Calculated properties

NbC [P-6m2] by hybrid DFT (HSE06) → bulk modulus 295 GPa [experiment: NbC (Fm-3m): bulk modulus 281 GPa (powder, synchrotron X-ray diffraction in a diamond anvil cell to 38 GPa)]
Pd6ZnSi [I4/mmm] by DFT (PBEsol) → bulk modulus 193 GPa
Ba2SeH2 [I4/mmm] by hybrid DFT (HSE06) → bulk modulus 36 GPa
Fe5CoPd2Pt2 [Pmm2] by PET-OMat-S (machine-learned potential) → bulk modulus 137 GPa
Zn2WO4 [C2/c] by DFT (PBEsol) → bulk modulus 90 GPa
Cd4ZnSe5 [I-4] by Stillinger-Weber (force field) → bulk modulus 56 GPa
MnNiZn4Cd2 [P4/mmm] by PET-OMat-S (machine-learned potential) → bulk modulus 68 GPa
TaRh5Ga4 [P4/mmm] by DFT (PBEsol) → bulk modulus 224 GPa
Y8P4Te3Se [Imm2] by PET-MAD-S 1.6 (machine-learned potential) → bulk modulus 64 GPa
Fe5Ag3PtNi [Pmm2] by EAM (force field) → bulk modulus 133 GPa
Ti4AgAl5 [P4/mmm] by EAM (force field) → bulk modulus 72 GPa
Sc3ZrPd2 [P4/mmm] by DFT (PBEsol) → bulk modulus 99 GPa